Simulation summary

At the LDA level, LuRu3B (Pm-3m) shows a lowest Γ-point phonon frequency excluding acoustic modes (imaginary reported as negative) of -54.56 cm-1.
At the PET-MAD-S 1.6+D3(BJ) (machine-learned potential) level, CsRbCaThSe4 (P2/m) shows a shear sound speed (polycrystalline) of 2.265 km s⁻¹ and an elastic Debye temperature θ_D of 232.6 K.
At the r²SCAN level, MgIn2GeN4 (I-42m) shows an atomic volume of 13.6 A^3/atom.
At the r²SCAN level, Lu2PtAl3 (R-3m) (on the lattice of La2PtAl3) shows an out-of-plane (c-axis) ρλ product of 11.98 10⁻¹⁶ Ω m².
According to PBEsol, ordered Mg0.75Zn0.25Se (R-3m) (at 2.5 GPa) has a lowest Γ-point phonon frequency excluding acoustic modes (imaginary reported as negative) of 62.26 cm-1, a directionally averaged lattice thermal conductivity κ_L at 300 K of 2.198 W/(m K), a κ_L (⊥ c, 300 K) of 2.133 W/(m K), a c-axis lattice thermal conductivity at 300 K of 2.328 W/(m K) and a direction-averaged lattice contribution to the thermal conductivity at 300 K with every element isotopically pure of 2.228 W/(m K).
According to LDA, Y2CuZnBi2O2 (P-4m2) has a lowest Γ-point phonon frequency excluding acoustic modes (imaginary reported as negative) of 52.53 cm-1.
According to HSE06, ZrPt2Cu (I4/mmm) (on the lattice of TiPt2Cu) has a lowest Γ-point phonon frequency excluding acoustic modes (imaginary reported as negative) of 147.0 cm-1.
At the PBEsol level, SrAgAuAl3 (P63/mmc) shows a formation energy from the elements of -0.44 eV per atom.
At the HSE06 level, Ca2Rh3Ni (R-3m) shows a density of states within about 0.2 eV of the Fermi energy of 0.569 states/eV per atom.
At the PET-OMAD-S (machine-learned potential) level, MoPt2-type WPt2 (-0.75% uniaxial strain along [100]) shows an atomic volume of 14.9 A^3/atom.
At the HSE06 level, Al4N3As (R-3m) shows a lowest Γ-point phonon frequency excluding acoustic modes (imaginary reported as negative) of -150.1 cm-1.
According to MACE-MPA-0 (machine-learned potential), Ag2CdSiTe4 (I-42m) (remark: without LO-TO splitting) has a maximum zone-center phonon frequency (no LO-TO splitting) of 303 cm-1.
According to PBEsol, GaAlSe3 (R3c) (remark: doubtful: the gap is so narrow that the bands may be inverted) has a harmonic mean of the directional hole effective masses of 0.453 m₀.
At the HISS level, Mn3Pb (P63/mmc) (remark: doubtful) shows an atomic volume of 20.9 A^3/atom.
At the r²SCAN level, Hf2S (P63/mmc) shows a lowest Γ-point phonon frequency excluding acoustic modes (imaginary reported as negative) of 79.01 cm-1.
At the PBEsol level, CdHgIn2F10 (P-1) (remark: without LO-TO splitting) shows a maximum zone-center phonon frequency (no LO-TO splitting) of 538 cm-1.
At the PBEsol on HSE06 bands + spin-orbit coupling level, MgScIrSn (F-43m) shows an electron mobility averaged over all directions at 300 K of 21.60 cm² V⁻¹ s⁻¹.
According to HSE06, AuSn2 (Pnnm) (+4.5% biaxial strain in the (010) plane) has a lowest Γ-point phonon frequency excluding acoustic modes (imaginary reported as negative) of 38.35 cm-1.
According to r²SCAN, beta-cristobalite SiO2 (I-42d) (-1% uniaxial strain along [110]) (remark: without LO-TO splitting) has a maximum zone-center phonon frequency (no LO-TO splitting) of 1134 cm-1. As measured, unstrained SiO2 (rutile (stishovite), P42/mnm) has a highest zone-centre phonon of 967 cm⁻¹ (Raman scattering).
According to PET-MAD-S 1.6 (machine-learned potential), LiAl2S3I (Cm) has a formation energy from the elements of -1.32 eV per atom.
According to PBEsol+D3(BJ), delafossite AgInO2 (+0.8% biaxial strain in the (11-20) plane) has an atomic volume of 14.7 A^3/atom. When unstrained AgInO2 (R-3m) is measured, the volume is 14.63 Å³/atom (diffraction).
At the PET-OMAD-S (machine-learned potential) level, TiMo2Al9 (Fmmm) shows an atomic volume of 15.0 A^3/atom.
According to r²SCAN, Cs2CdTe2 (Ibam) has a theoretical density of 4.524 g cm⁻³, an average nearest-neighbor distance of 3.283 angstrom, an a-axis lattice constant of 8.012 angstrom, a b of 15.51 angstrom, a c lattice constant of 7.483 angstrom and an average of the 8 shortest interatomic distances from the Cs site of 3.955 angstrom.
At the LDA level, InGaAlSb3 (Cmc21) shows a calculated minimum direct band gap of 0.284 eV.
According to HSE06, AlN (P42/mnm) (-1.5% uniaxial strain along [110]) has a calculated electronic band gap of 5.26 eV. Experiment gives unstrained AlN (phase not stated) a band gap of 6.2 eV (298 K, second group's measurement, ±0.1 eV, optical absorption).
According to PBEsol, In3Al2N2As3 (R3m) has a formation energy from the elements of -0.08 eV per atom.
At the r²SCAN level, ZrTi2N3 (P-6m2) shows a theoretical density of 6.121 g cm⁻³, an average nearest-neighbor distance of 2.167 angstrom, an a-axis lattice constant of 3.020 angstrom, a c lattice constant of 15.73 angstrom and an average of the 6 shortest interatomic distances from the Ti site of 2.153 angstrom.
According to LDA, C7Si9 (R3m) (remark: doubtful: it includes the strain energy of another functional's geometry) has a formation energy from the elements of 0.51 eV per atom.
At the MS0 level, Sn2PbGeSe8 (P2/m) shows a density of states within about 0.4 eV of the Fermi energy of 0.489 states/eV per atom.
According to r²SCAN, PbAsO2I (Cmcm) (remark: doubtful) has a harmonic mean of the directional hole effective masses of 0.721 m₀.
At the PBEsol level, infinite-layer LaNiO2 (-2% biaxial strain in the (100) plane) shows a density of states within about 0.2 eV of the Fermi energy of 0.316 states/eV per atom, an avg. Fermi velocity v_F of 4.843 10⁵ m/s, a maximum local spin moment of 0.000 μ_B, a strain-induced change in total energy of 9.861 meV per atom and an average of the two in-plane principal stresses (tension taken as positive) of -6.643 GPa.
According to BEEF-vdW, TiZnAl2 (I4/mmm) has an atomic volume of 16.0 A^3/atom.